| Formula | Space group | System | Theory | Remark | Result | experiment |
|---|---|---|---|---|---|---|
| MgYCu2 | Fm-3m | La substituting for Y, 1 in 8 | HSE06 | - | substitution energy 0.16 eV | - |
| RaSb2O6 | P-31m | (11-20) surface, 8.0 Å film | PBEsol | - | surface energy γ 1.06 J/m² | - |
| Cs2Li4AsSb | Pmm2 | Zn substituting for Li (next to 1 As, 3 Li and 2 Sb), 1 in 16 | RS-DDH | - | calculated energy of the lowest unoccupied state relative to the highest occupied state 0.649 eV; total spin magnetic moment of the cell 1 μ_B; largest local spin magnetic moment μ<sub>spin</sub> 0.088 μ_B | - |
| Cl<sub>2</sub>HfTe<sub>2</sub> (110) | C2/m | 10.7 Å film | HSE06 | doubtful | electronic density of states near the Fermi level (within about 0.2 eV) 0.194 states/eV per atom | - |
| BF<sub>6</sub>K<sub>2</sub> (010) | Cm | 7.8 Å film | PBEsol | - | surface energy γ 0.16 J/m² | - |
| Mg5Sc4 | I4/mmm | neutral Mg vacancy (next to 8 Mg and 4 Sc), 27-atom cell | r²SCAN | - | mean radial shift ⟨Δr⟩ of the defect's first neighbours (negative if inward) 0.002 angstrom; greatest distance moved by any host atom 0.054 angstrom | - |
| Ga<sub>2</sub>MgN<sub>4</sub>Si (100) | I-42m | 9.1 Å film | PBEsol+D3(BJ) | - | CBM depth below vacuum 5.64 eV | - |
| AuClTe<sub>2</sub> | P1 | - | BEEF-vdW | - | average volume per atom 30.7 Å³ per atom | AuClTe2 (Cmcm): volume 26.16 Å³/atom (diffraction) |
| Mo<sub>5</sub>Ta<sub>4</sub>Ti (101) | P4/mmm | 9.4 Å film | PBEsol | - | work function Φ 4.00 eV | - |
| ordered Mg<sub>0.25</sub>Cd<sub>0.25</sub>Zn<sub>0.5</sub>O | P2/m | point defect In<sub>Cd</sub>, 1 in 4 | HSE06 | - | calculated largest spacing between adjacent energy levels near the Fermi level 1.896 eV; calculated energy of the lowest unoccupied state relative to the highest occupied state 0.000 eV | - |
| CMg<sub>2</sub>Sc<sub>6</sub> | Fm-3m | point defect V<sub>Sc</sub>[0], 36-atom cell, from the pure elements | PBEsol | - | formation energy 2.43 eV | - |
| MgAu3Zn4 | C2/m | - | HSE06 | - | calculated E<sub>g</sub> 0.00 eV | - |